First-principles data

crystal  symmetry  case  theory  remark  bulk modulus B [GPa]  measured
HgCd2MgS4  P3m1, #156  -  PET-OMat-S (machine-learned potential)  -  53  -
Be8Ta3Ti  Fmmm  -  r2SCAN  -  165  -
Hf3PAs  Cmcm, #63  -  SevenNet-l3i5 (machine-learned potential)  doubtful: it relaxed to a cell whose proportions differ from the given one's by over 8%  117  -
CdBeSSe  R3m  -  PET-OMat-S (machine-learned potential)  -  58  -
Fe4Pt3Mn  C2/m  -  PET-OMat-S (machine-learned potential)  -  107  -
Sc5Co4Sn  P4/mmm  -  PET-OMat-S (machine-learned potential)  -  95  -
TiNb5C3N3  P3m1, #156  -  PET-OMat-S (machine-learned potential)  -  271  -
NiFe7  Pmmm, #47  -  EAM (force field)  -  192  -
CoB2SnO6  R-3, #148  -  PET-OMat-S (machine-learned potential)  -  142  -
Rh2Ni6La4SiGe7  I-42m, #121  -  PBEsol  -  131  -
Ga2AgTa  P4/mmm, #123  same cell size and shape as TaCuGa2  PET-OMat-S (machine-learned potential)  -  217  -
niobium carbide  P-6m2, #187  -  HISS  -  309  NbC (Fm-3m): bulk modulus = 300 GPa (ultrasonic)
NaCl-type potassium hydride  -  -  PBEsol  -  15  bulk modulus = 15.6 GPa (powder, high-pressure X-ray diffraction)
BiPbIn3  P21/m, #11  -  MACE-MPA-0 (machine-learned potential)  doubtful  34  -
Cu2Nb  Fd-3m, #227  -  HSE12  -  160  -
NiRbO6I  P312, #149  -  PBEsol  -  58  -
AuAg7  C2/m, #12  same cell size and shape as Ag7Cu  SevenNet-0 (machine-learned potential)  -  117  -
Ga2Sb2Se3Te3  P2/m  -  r2SCAN+D3(BJ)  -  33  -
GaYH6  Fm-3m, #225  -  PBEsol  -  45  -
IrV7  I4/mmm, #139  -  r2SCAN  -  225  -
PS3F  Pc, #7  -  PET-MAD-S 1.6+D3(BJ) (machine-learned potential)  -  11  -
VPd6In  P4/mmm  -  r2SCAN  -  170  -
Mn3CuPtNi7  Pmmm  -  PBEsol  -  202  -
AlLiAuSc  F-43m, #216  -  BEEF-vdW  -  87  -